DFT results

cubic aluminum antimonide | SevenNet-0 (machine-learned potential) | V/N: 30 Å³ per atom [lab value: volume = 28.86 Å³/atom (diffraction)]
AlInS3 (P63/mmc) | GGA-PBE | V/N: 21 Å³ per atom
monteponite (cadmium oxide) | GGA-PBE | V/N: 13 Å³ per atom [lab value: volume = 12.95 Å³/atom (diffraction)]
InCu (P4/mmm), initial symmetry P4/mmm | GGA-PBEsol | V/N: 17 Å³ per atom
FeCoNi2 (C2/m) | SevenNet-l3i5 (machine-learned potential) | V/N: 11 Å³ per atom
YLa (P-6m2), biaxially strained by +1.2% in the (0001) plane | GGA-PBE | V/N: 36 Å³ per atom
Zr2Ti2NbN5 (Immm), +3% biaxial strain in the (100) plane | r²SCAN | V/N: 11 Å³ per atom
CrB-type calcium monosilicide | WC | V/N: 23 Å³ per atom [lab value: volume = 24.22 Å³/atom (diffraction)]